PET-OMAD-S (machine-learned potential) predicts that Sc₃GeTe₂ (P3̄m1) has a lowest Γ-point phonon frequency excluding acoustic modes (imaginary reported as negative) of 98.42 cm⁻¹.
MACE-MPA-0+D3(BJ) (machine-learned potential) gives Mg2BrI3 (Pm) (-1.5% uniaxial strain along [010]) a mean atomic volume of 32.3 Å³ per atom.
r²SCAN+SOC predicts that Sr₂Ag (Pnnm) (at 2 GPa) has a density of states within about 0.2 eV of the Fermi energy of 0.688 states/eV per atom.
PET-MAD-S 1.6+D3(BJ) (machine-learned potential) gives KCl₂F (P4/mmm) a heat of formation of -1.61 eV per atom.
r²SCAN gives Zr₃Sc₃Ru₂Rh₄ (I4/mmm) a lowest Γ-point phonon frequency excluding acoustic modes (imaginary reported as negative) of 88.67 cm⁻¹.
Experimentally, unstrained Li3TaO4 (alloy, Fm-3m) has a band gap of 4.65 eV. DSH gives trilithium tantalate (Li₃TaO₄) (C2/m) (+2% biaxial strain in the (001) plane, other dimensions held) a calculated band-gap energy of 5.75 eV.
PET-OMat-S (machine-learned potential) predicts that TiNb₂AlC₂ (P3m1) has a bulk elastic modulus of 178 GPa.
GGA-PBEsol gives In₂Al₂N₃Sb (Pm) (-1.5% biaxial strain in the (100) plane) a density of states within about 0.2 eV of the Fermi energy of 0.176 states/eV per atom and a mean in-plane stress (negative in compression) of -2.872 GPa.